Au$_{2}$Ti [I4/mmm] was studied in DFT (r2SCAN), where its average volume per atom equals 16.9 Å³/atom. As measured, it has a volume of 16.74 Å³/atom (diffraction).
Within DFT (r2SCAN), PbH2GeO4 [I-42d] is found to have a calculated band-gap energy of 4.37 eV.
A sheet of WS$_{2}$ (biaxial strain ε$_{∥}$ = -2%) was studied in SevenNet-0 (machine-learned potential) (remark: without LO-TO splitting), where its ω$_{max}$(Γ) equals 416 cm⁻¹.
AgTa$_{2}$ [I4/mcm] (lattice parameters set to Ta$_{2}$Ni values) was studied in DFT-PBEsol, where its density of states within about 0.2 eV of the Fermi energy equals 0.619 states/eV per atom.
Within DFT-PBEsol, Nb$_{6}$CP$_{5}$ [P2/m] is found to have an average volume per atom of 15.1 Å³/atom.
PtRuMn$_{6}$O$_{2}$ [P4/mmm] was studied in DFT-PBE (remark: doubtful: it includes the strain energy of another functional's geometry), where its formation energy per atom equals -0.41 eV/atom.
WSeTe [P6$_{3}$mc] (ε_[11$\bar{2}$0] = +1%, uniaxial) was studied in PBE+D3(BJ), where its wavenumber of the lowest-lying optical phonon at the Brillouin zone centre (negative if imaginary) equals 27.11 cm⁻¹.
Within PBE+D3(BJ), VCl2 [C2/m] (-3% biaxial strain in the (001) plane) is found to have a calculated band-gap energy of 1.23 eV.
RhW [Pm$\bar{3}$m] was studied in DFT-PBE, where its density of states within about 0.2 eV of the Fermi energy equals 1.734 states/eV per atom and its ⟨v$_{F}$⟩ equals 3.889 10⁵ m/s.
L12 SnPt$_{3}$ [Pm$\bar{3}$m] (at p = 2.5 GPa) was studied in DFT (r2SCAN), where its average volume per atom equals 16.2 Å³/atom. In the lab, SnPt3 (Pm-3m) at ambient pressure shows a volume of 16.00 Å³/atom (diffraction).
Within DFT-PBE, B$_{2}$NP [P3m1] is found to have a wavenumber of the lowest-lying optical phonon at the Brillouin zone centre (negative if imaginary) of 275.2 cm⁻¹.
LaYAl2O6 [R32] (+3.6% uniaxial strain along [11-20], other dimensions held) was studied in PET-MAD-S 1.6+D3(BJ) (machine-learned potential), where its σ$_{uniaxial}$ (tensile > 0) equals 11.69 GPa.
Within DFT (r2SCAN), WNiSrBaO$_{6}$ [F$\bar{4}$3m] (ε_[001] = +1.6%, uniaxial) is found to have a magnetization M of 0.20 μB/atom.
Within DFT-PBE, ZrS2 [P63mc] is found to have a hole effective mass (harmonic mean over directions) of 0.861 m0.
InGa$_{4}$P$_{4}$As [R3m] was studied in PET-MAD-S 1.6 (machine-learned potential), where its shear modulus (VRH average) equals 42.53 GPa, its Young's modulus E in the Hill approximation equals 106.5 GPa, its C$_{11}$ equals 135.1 GPa, its C$_{12}$ equals 42.79 GPa, its C$_{13}$ equals 34.47 GPa and its C$_{33}$ equals 150.9 GPa.
Within DFT-PBE, Cd$_{2}$AsCl [P3m1] (remark: without LO-TO splitting) is found to have an ω$_{max}$(Γ) of 197 cm⁻¹.